Calculated properties

Within r²SCAN, FIrLi2 [R-3m] is found to have a mean atomic volume of 11 A^3/atom.
Within HSE06+D3, In2MgSe4 [R-3m] is found to have a mean atomic volume of 26 A^3/atom.
Within Boltzmann equation in PET-MAD (on a structure that the potential relaxed and DFT didn't), KLi3Se4Ti [R3m] (temperature: 300) is found to have a mean free path above which phonons carry half of the heat at 300 K (Boltzmann transport, machine-learned potential) of 27.5 nm.
TeO2 [Pnma] was studied in r²SCAN+rVV10, where its formation energy equals -1.1 eV/atom. When TeO2 (P41212) is measured, the formation enthalpy is -1.11 eV/atom (298 K).
Within r²SCAN, from the Fermi surface, ZrCuGe [Pnma] is found to have a directionally averaged Drude plasma energy of 3.14 eV.
Within r²SCAN+rVV10, for the best-conducting or the mean polarisation, AcBaTe2 [R-3m] is found to have a first plasmon energy E_p (best-conducting or mean polarisation) of 1.59 eV.
Ge4TeSe3 [P3m1] was studied in r²SCAN+D4, where its mean atomic volume equals 25 A^3/atom.
Ge2Li2Te3 [Cm] was studied in r²SCAN, where its mean atomic volume equals 26 A^3/atom.
Within time-dependent LDA, Au4Ti [I4/m] is found to have a main EELS peak energy (TDDFT) of 24.7 eV.
KP3Zn4 [R-3m] was studied in r²SCAN+rVV10, where its mean atomic volume equals 20 A^3/atom. In experiments on KP3Zn4 (R-3m), the volume is 20.19 Å³/atom (200 K, diffraction).
Within r²SCAN, F3La [P6_3/mmc] is found to have a calculated density of 5.92 g/cm3, a decomposition energy ΔE_d (compound minus competing phases) of 19 meV atom⁻¹ and a cohesive energy of 6.13 eV/atom. Experiment gives F3La (P-3c1) a density of 5.9 g/cm³ (293 K) and a cohesive energy of 6.13 eV per atom (heats of formation).
Within GGA-PBEsol, L12 Ir3Ti is found to have an electron-phonon resistivity at 300 K along the direction of highest conductivity of 11.76 μΩ-cm, an electrical resistivity anisotropy ratio (max/min) of 1.00, a phonon-limited electrical resistivity at 77 K from the Ziman formula of 1.68 μΩ-cm, a phonon-limited (1/ρ)(dρ/dT) at T = 300 K of 0.37 % per K, a Drude relaxation time at 300 K of 11.1 fs and an unscreened plasma energy ħω_p calculated with the PBEsol functional of 6.12 eV.